First-principles data

compound  space group  system  theory  volume [Å³/atom]  experimental value
chromium metal  No. 229  at 3 GPa  ADP (force field)  11.8  Cr (Im-3m) at ambient pressure: volume 11.99 Å³/atom (diffraction)